Simulation summary

| Formula | Symmetry | System | expt. | Method | Remark | Result |
|---|---|---|---|---|---|---|
| NbMoSe4 | P-6m2 | Ta substituting for Nb, 1 in 4 | - | GFN1-xTB (tight binding) | doubtful: it relaxed to a cell whose proportions differ from the given one's by over 8% | density of states within about 0.4 eV of the Fermi energy 0.521 states/eV per atom |
| rammelsbergite (NiAs2) | Pnnm | Al substituting for Ni, 25% Al | - | LDA | - | density of states within about 0.4 eV of the Fermi energy 0.364 states/eV per atom |
| CoNiSi2 | No. 26 | - | - | PET-OMat-S (machine-learned potential) | - | heat of formation -0.51 eV per atom |
| CGe7Si8 | No. 38 | - | - | MACE-MPA-0 (machine-learned potential) | - | modulus of rigidity (Hill average) 37.72 GPa; Young's modulus (Voigt–Reuss–Hill average) 96.22 GPa; VRH Poisson's ratio 0.276; empirical Vickers hardness estimate 5.695 GPa |
| Cs2F6Ni | No. 225 | (110) facet, 12.5 Å thin film | - | PBE | - | E_vac − E_CBM 5.79 eV |
| stishovite (O2Si) | - | Sb_Si center, on 1 of 8 sublattice sites | - | PBEsol+D3 | doubtful: it includes the strain energy of another functional's geometry | substitution energy 8.42 eV |
| Ge2PdPt3Si2 | No. 6 | - | - | r2SCAN | - | density of states within about 0.4 eV of the Fermi energy 0.246 states/eV per atom |
| InN3ScY | No. 156 | - | - | PBEsol | - | second-order elastic constant C33 343.7 GPa; second-order elastic constant C44 88.84 GPa |
| ZrMoN2 | P-6m2 | Hf substituting for Zr, 25% Hf | - | PBE | - | density of states within about 0.4 eV of the Fermi energy 0.507 states/eV per atom |
| In3Ga2AlN6 | Cm | - | - | PBEsol | - | heat of formation -0.46 eV per atom |
| NaO2Y | No. 166 | (11-20) facet, 3.4 Å thin film | - | PBE | - | surface energy per unit area 1.09 J/m² |
| Al2Cu | - | (100) film, about 13 Å thick, with Ir for the outermost Cu | - | PBE | - | ⟨d_NN⟩ 2.583 angstrom; thickness t measured between outermost atomic centres 11.38 angstrom; distance from a substituted site to the nearest host atom in the film 2.528 angstrom |
| zinc-blende GaP | F-43m | (110) surface, 7.8 Å film | ionisation energy 5.98 eV (single crystal, (110) face, 1x1 surface) | WC | - | ionization energy 5.39 eV |
| Bi3S2SbSeTe3 | No. 8 | - | - | PET-MAD-S 1.6+D3(BJ) (machine-learned potential) | - | modulus of rigidity (Hill average) 15.59 GPa; Young's modulus (Voigt–Reuss–Hill average) 39.86 GPa; highest Γ-point phonon frequency of the simulation cell 232.7 cm⁻¹; mixing energy relative to Bi3SbS3Te3 and Bi3SbSe3Te3 in the Cm structure -4.591 meV/atom |
| zinc-blende CuCl | F-43m | (110) surface, 13.4 Å film | - | PBE+D3(BJ) | doubtful: the cells may differ in a second way, such as a distortion that only some of them made, so their differences needn't come from the stated change | E_vac − E_CBM 4.00 eV |
| YAuPb | F-43m | - | - | PET-MAD-S 1.6 (machine-learned potential) | - | heat of formation -0.79 eV per atom |
| ordered W0.5Mo0.5SSe | No. 156 | I_Se center (site 1 of 4), on 1 of 12 sublattice sites | - | PBE+D3(BJ) | - | substitution energy 1.44 eV |
| Al3Cu2Ni | No. 164 | (10-10) facet, 3.6 Å thin film | - | optB86b-vdW | doubtful: it includes the strain energy of another functional's geometry | surface energy per unit area 1.68 J/m² |
| O5SnW | No. 51 | H_O center (site 1 of 5), x_H = 10% | - | LDA | - | density of states within about 0.4 eV of the Fermi energy 0.166 states/eV per atom |
| ClFLi2 | No. 123 | - | - | GW (G0W0 from PBE) | - | calculated bandgap energy 9.78 eV |
| HgZnTe2 | P3m1 | (11-20) surface, 9.0 Å film | - | PBEsol | - | E_vac − E_CBM 4.09 eV |
| CaHfO2Te | No. 107 | (100) facet, 3.8 Å thin film | - | HSEsol | - | calculated bandgap energy 2.42 eV |
| CaTe | - | slab cut parallel to the (110) plane, about 9 Å thick, with zinc in place of the outermost calcium | - | vdW-DF-cx | - | ionization energy 5.41 eV |
| ordered Al0.5In0.5N | No. 8 | - | - | r2SCAN | doubtful: it includes the strain energy of another functional's geometry | heat of formation -0.83 eV per atom |
| O1-NiO2 | - | two-dimensional (2D) nanosheet, 4-layer slab | - | HSEsol | - | calculated smallest valence-to-conduction band gap at the same k-point 2.592 eV |
| AlB2P2Sb | No. 156 | - | - | PBE | - | lattice parameter a 3.618 angstrom; lattice parameter c 9.010 angstrom; mass density 3.777 g/cc; ⟨d_NN⟩ 2.136 angstrom; separation of the closest pair of atoms 1.968 angstrom |
| AlIn3As2Sb2 | Fmm2 | - | - | PBEsol | - | mixing energy relative to In2AsSb and Al2AsSb in the P-4m2 structure 2.630 meV/atom |
| rock-salt ZrN | Fm-3m | H substituting for N, 1 in 16 | - | LDA | - | density of states within about 0.4 eV of the Fermi energy 0.326 states/eV per atom |
| GaInSb2 | P3m1 | Si substituting for Sb (next to 3 Ga and 1 In), 5.56% Si | - | PBE | - | lattice parameter a 4.491 angstrom; lattice parameter c 7.436 angstrom; average distance from the dopant site to its 4 nearest neighbors 2.539 angstrom; change in cell volume per atom -1.562 % |
| TiSiO4 | P21 | - | - | PBE | doubtful: it includes the strain energy of another functional's geometry | heat of formation -2.92 eV per atom |
| beta-ClNZr | - | - | band gap 2.5 eV | HSE06 | - | calculated bandgap energy 2.75 eV |
| F2SeZr | No. 123 | neutral Se_i center, 32-atom simulation cell, with respect to the elemental phases | - | MACE-MPA-0 (machine-learned potential) | - | E_f 0.30 eV |